DFT results

Fe3B2 (201) surface [P4/mbm]
functional: r2SCAN meta-GGA
E_surf: 2.5 J m⁻²

ScHf2Ti6N9 [P-31m]
functional: r2SCAN meta-GGA
G-modulus: 188 GPa
E: 459 GPa

Ti4Co7Si4 [C2/c]
functional: r2SCAN meta-GGA
maximum local magnetic moment: 1.18 Bohr magnetons
saturation magnetisation μ_0M_s: 0.32 T
magnitude of the spin polarisation P at the Fermi energy: 100 %
energy change from FM to the most stable non-FM ordering: 31 meV per magnetic atom

AgInZrF8 [C2/c]
functional: HSE06 hybrid DFT
atomic volume: 14 A^3/atom

CuMg2BS4 [Pmn21]
functional: r2SCAN meta-GGA
K0: 77 GPa

Nd2HfN3 [P-3m1]
functional: r2SCAN meta-GGA
crystal density: 9.47 g/cm^3
E_hull (compound itself excluded from the hull): 28 meV/atom
density of states at the Fermi energy: 0.18 per eV per atom

Sr3Si2As4 [C2/c]
functional: r2SCAN+rVV10
atomic volume: 27 A^3/atom
experimental value: volume 26.78 Å³/atom (diffraction)

La3Sc2AsS6 [Cmc21]
functional: HSE06 hybrid DFT
calculated lowest direct bandgap: 1.46 eV
calculated band gap with SOC: 1.32 eV

LiBa2Y2Os6Si6 [I4/mmm]
functional: r2SCAN meta-GGA
formation enthalpy: -0.6 eV/atom

Na7GdBe8GaO4(AsO4)7 [C2]
functional: r2SCAN meta-GGA
remark: the magnetic order is undecided
maximum local magnetic moment: 6.86 Bohr magnetons
saturation magnetisation μ_0M_s: 0.12 T
energy change from FM to the most stable non-FM ordering: 0.0 meV per magnetic atom

YZrF7 (001) surface [P21]
functional: r2SCAN meta-GGA
energy of adsorption of CO using the density functional chosen for this attempt: -0.32 eV

Mn4SiP3 [Pm]
functional: r2SCAN meta-GGA
crystal density: 5.63 g/cm^3
E_hull (compound itself excluded from the hull): 20 meV/atom
cohesion energy: 3.95 eV/atom
density of states at the Fermi energy: 0.43 per eV per atom

TlCuO2 [Cmcm]
functional: r2SCAN+rVV10
atomic volume: 16 A^3/atom

Ti2TaMo3Ru [Pnma]
functional: r2SCAN meta-GGA
calculated band gap: 0.0 eV

Ta7WSi16 [F222]
functional: r2SCAN meta-GGA
crystal density: 9.20 g/cm^3
E_hull (compound itself excluded from the hull): 17 meV/atom
density of states at the Fermi energy: 0.25 per eV per atom

NaB4C2N3 [C2/c]
functional: HSE06 hybrid DFT
calculated band gap: 3.2 eV

LiMgZnGaTe4 (101) surface [I-4]
functional: r2SCAN+rVV10
E_surf: 0.6 J m⁻²

ZnHfTe [P4/nmm]
functional: GGA-PBEsol
K0: 93 GPa

orthorhombic magnesium germanium nitride [Pna21]
functional: a search for surface states (r2SCAN+rVV10)
remark: may differ on a face or cut of like energy
calculated total extent of surface states into the band gap: 0.59 eV
calculated energy by which filled surface states extend into the bandgap: 0.26 eV
calculated intrusion of empty surface bands into the bulk gap: 0.33 eV

MgNiTe [F-43m]
functional: r2SCAN+rVV10
formation enthalpy: -0.5 eV/atom

Bi3InS6 [Ia-3]
functional: r2SCAN+rVV10
total magnetic moment per atom: 0.0 Bohr magnetons per atom

YTaN2 [Pnma], (112) surface
functional: r2SCAN meta-GGA
E_surf: 1.7 J m⁻²

Cs2Ni33Ge15 [P-3m1]
functional: r2SCAN+rVV10
remark: the magnetic order is undecided
total magnetic moment per atom: 0.0 Bohr magnetons per atom

BaSc3S4 [I4/mmm], no spin
functional: r2SCAN meta-GGA
calculated band gap: 0.0 eV

CsRbSc2O4 (001) surface [P4/nmm]
functional: r2SCAN+rVV10
E_surf: 0.2 J m⁻²

NaMgZnAlTe4 [I-4]
functional: r2SCAN meta-GGA
G-modulus: 13 GPa
E: 34 GPa

beta′-MoO3 [P21/c]
functional: r2SCAN meta-GGA
formation enthalpy: -2.1 eV/atom
experimental value: MoO3 (phase not stated): formation enthalpy -745.6 kJ/mol, or -1.9319 eV/atom (298 K, nonstoichiometric compound)

Zr2NiAl3 [R-3m], (02-21) surface
functional: learned potential, on a structure that it relaxed and DFT didn't
CO adsorption energy from a machine learning potential (structure relaxed with that potential, not DFT): -2.03 eV

NbCoCuIn [F-43m]
functional: r2SCAN meta-GGA
K0: 156 GPa

VO(AsO4) [Cc]
functional: r2SCAN meta-GGA
G-modulus: 37 GPa
E: 90 GPa

Ac7O8Te2 [I4/mmm]
functional: r2SCAN+D4
crystal density: 7.72 g/cm^3
E_hull (compound itself excluded from the hull): 115 meV/atom
density of states at the Fermi energy: 0.21 per eV per atom

CuTaO3 [R-3c]
functional: GGA-PBEsol
K0: 237 GPa